Computed values

We ran HSE06 on Co3CuAl4 [P4/mmm] and found that its formation energy per atom is -0.39 eV/atom.
When Cs3AgTe [P6_3/m] is calculated with SOGGA, the formation energy per atom is -0.50 eV/atom.
We ran SevenNet-l3i5 (machine-learned potential) on cuprostibite (dicopper antimonide) and found that its formation energy per atom is 0.01 eV/atom. Measurements on Cu2Sb (P4/nmm) find a formation enthalpy of -12.6 kJ/mol (γ).
We ran PET-OMat-S (machine-learned potential) on Cd5SeTe4 [Imm2] and found that its formation energy per atom is -0.49 eV/atom.
When InAl5P4As2 [P3m1] is calculated with LDA, the formation energy per atom is -0.48 eV/atom.
When LiScC [F-43m] is calculated with PBEsol, the formation energy per atom is -0.28 eV/atom.
We ran PET-OMAD-S (machine-learned potential) on NbAu [P21/m] and found that its formation energy per atom is -0.12 eV/atom.
When In3SbSe2 [I4/mmm] is calculated with r2SCAN-L, the formation energy per atom is -0.41 eV/atom.
When Pb2Cd2S3Se [R-3m] is calculated with mBEEF (remark: doubtful: it includes the strain energy of another functional's geometry), the formation energy per atom is -0.53 eV/atom.
When YInNb2O8 [P2] is calculated with LDA (remark: doubtful: it includes the strain energy of another functional's geometry), the formation energy per atom is -3.11 eV/atom.
We ran PBEsol on CaMgBiH [P4/nmm] and found that its formation energy per atom is -0.56 eV/atom.
When GaBiSe4 [Cmmm] is calculated with PBEsol, the formation energy per atom is 0.00 eV/atom.
We ran PBEsol on CsK3GaI5 [P1] and found that its formation energy per atom is -1.38 eV/atom.
We ran SOGGA on HfNi3 [Pm-3m] and found that its formation energy per atom is -0.53 eV/atom. Experimentally, HfNi3 (P63/mmc) has a formation enthalpy of -200 kJ/mol.
When TiWVC3 [P3m1] is calculated with RPA@r2SCAN, the formation energy per atom is -0.46 eV/atom.
We ran PBEsol on SrAuAs [P63/mmc] and found that its formation energy per atom is -0.93 eV/atom.